We ran DFT-PBEsol on triclinic Fe$_2$LaO$_{12}$Sr$_3$Ta$_2$ in No. 1 and found that its largest local spin magnetic moment μ$_{spin}$ is 3.711 μB. We ran EAM (force field) on Ni4Al in Imma and found that its lowest zone-center optical phonon frequency (negative if imaginary) is -46.96 cm-1. When MgTaPt2 in P4/mmm is calculated with DFT-r2SCAN, the V/N is 15.8 Å^3/atom. We ran HISS on a (10$\bar{1}$0)-oriented surface of trigonal Ni$_3$TiZn$_2$ in No. 164 (3.5 Å film) and found that its electron work function is 3.50 eV. We ran r2SCAN+rVV10 on cubic Fe$_3$Ge in No. 225 and found that its DOS near E$_F$ (about ±0.4 eV) is 0.774 states/eV per atom, its degree of spin polarisation around E$_F$ is -49.37 % and its largest local spin magnetic moment μ$_{spin}$ is 2.688 μB. When Fe3Ge (Pm-3m) is measured, the ordered moment is 2.2 μB (for Fe, magnetization and Mossbauer spectroscopy). When a (100)-oriented surface of monoclinic S$_2$Sc$_5$ in No. 15 (14.5 Å film) is calculated with DFT-r2SCAN, the γ$_{surf}$ is 1.47 J m-2. When tetragonal AgPt$_4$Zn$_5$ in No. 123 is calculated with PET-OMAD-S (machine-learned potential), the K$_0$ is 160 GPa. We ran DFT-HSE06 on the (110) surface of NaO2 in Pa-3 (7.7 Å film) and found that its calculated band gap is 2.45 eV. We ran DFT-PBEsol on the (100) surface of GaAs in P42/mnm (17.3 Å film) and found that its ionization potential (IP) is 5.04 eV. Experimentally, GaAs (F-43m) has an ionisation energy of 5.34 eV (single crystal, (100) face, c(4x4) reconstruction). When a neutral gallium-on-aluminum antisite defect ($\mathrm{Ga_{Al}}$) (site 5 of 6) in rhombohedral Al$_6$GaN$_3$P$_4$ in No. 160 (42-atom cell, from the pure elements) is calculated with MACE-MPA-0 (machine-learned potential), the defect formation enthalpy ΔH$_f$ is 0.44 eV. When CoGaSn in Ima2 is calculated with DFT (LDA) (remark: doubtful: it includes the strain energy of another functional's geometry), the E$_f$ is -0.13 eV per atom. We ran DFT-r2SCAN on a (100)-oriented surface of tetragonal KMnTe$_2$ in No. 119 (8.5 Å film) and found that its magnetic moment is 1.03 μ_B/atom. When orthorhombic KPtRbTe$_2$ in No. 44 is calculated with SOGGA11, the K$_0$ is 17 GPa. We ran r2SCAN+rVV10+SOC on rhombohedral GeIrSr$_2$ in No. 160 and found that its DOS near E$_F$ (about ±0.4 eV) is 0.753 states/eV per atom. We ran MACE-MPA-0 (machine-learned potential) on MgZn2P2 in P-3m1 and found that its C44 is 22.95 GPa, its Voigt-Reuss-Hill Poisson ratio ν$_{VRH}$ is 0.328, its longitudinal wave velocity of the polycrystalline aggregate is 5.375 km/s, its transverse wave speed c$_T$ in a polycrystalline solid is 2.723 km/s and its Debye temperature Θ$_D$ from the average sound velocity is 347.3 K. We ran DFT-r2SCAN on a (100)-oriented surface of tetragonal AgAsNa$_2$S$_4$ in No. 82 (3.5 Å film) and found that its ionization potential (IP) is 6.24 eV. When molybdenum at the chromium position ($\mathrm{Mo_{Cr}}$) in trigonal AsCrHf in No. 157 (1 in 9) is calculated with DFT-PBEsol, the substitutional energy is -0.15 eV. We ran DFT-r2SCAN on a (111)-oriented surface of cubic CuSn$_2$ in No. 225 (18.5 Å film) and found that its average nearest-neighbor distance is 2.761 angstrom, its slab thickness d between the centres of the outermost atoms is 16.66 angstrom and its minimum distance between any two atoms is 2.727 angstrom. When a (001)-oriented slab of SiTaZr (about 7 Å thick (on the ordered crystal's own axes)) is calculated with HSE03+SOC, the electron work function is 3.09 eV. We ran DFT-PBEsol on tetragonal IrSiSr in No. 129 (remark: without LO-TO splitting) and found that its ω$_{max}$(Γ) is 377 cm-1. We ran PET-MAD-S 1.6+D3(BJ) (machine-learned potential) on trigonal C$_3$Si$_2$Ti in No. 156 and found that its K$_0$ is 198 GPa. We ran vdW-DF-cx on the (11-20) surface of MgZr3Rh4 in R-3m (11.4 Å film) (remark: doubtful: it includes the strain energy of another functional's geometry) and found that its γ$_{surf}$ is 1.86 J m-2. We ran TM on Ca6RhPt in Amm2 and found that its DOS near E$_F$ (about ±0.4 eV) is 0.608 states/eV per atom. When a (11$\bar{2}$0)-oriented surface of trigonal AgCl$_6$CsTe in No. 149 (3.5 Å film) is calculated with DFT (LDA) (remark: doubtful: it includes the strain energy of another functional's geometry), the γ$_{surf}$ is 0.26 J m-2. We ran TASK on Ta2O5 in Pmmn and found that its calculated maximum gap around the Fermi energy is 3.415 eV and its calculated E$_{LUMO}$ − E$_{HOMO}$ is 3.415 eV. Measurements on Ta2O5 (phase not stated) find a band gap of 4.0 eV. We ran DFT-HSE06 on zinc-blende InP and found that its calculated lowest direct band-gap energy E$_{dir}$ is 1.410 eV. In the lab, it shows a band gap of 1.3 eV (sphalerite). We ran DFT-r2SCAN on La4PtNiPd2 in Pmm2 and found that its E$_f$ is -0.81 eV per atom. We ran AM05 on rhombohedral AgBa$_2$Cu in No. 160 and found that its E$_f$ is -0.04 eV per atom. We ran HSE06+D3(BJ) on a two-dimensional (2D) nanosheet of hexagonal Te$_2$Zr in No. 186 (1 layer) and found that its electron work function is 4.87 eV. When silver at the gold position ($\mathrm{Ag_{Au}}$) in orthorhombic AuLa$_2$ in No. 62 (1 in 8) is calculated with DFT-HSE06, the DOS near E$_F$ (about ±0.4 eV) is 0.748 states/eV per atom. When a (110)-oriented surface of tetragonal MgPd$_2$Y in No. 123 (7.1 Å film) is calculated with DFT (LDA), the electron work function is 3.43 eV. We ran DFT-r2SCAN on a (110)-oriented surface of tetragonal Ta$_5$W in No. 123 (9.2 Å film) (remark: doubtful) and found that its DOS near E$_F$ (about ±0.2 eV) is 0.918 states/eV per atom.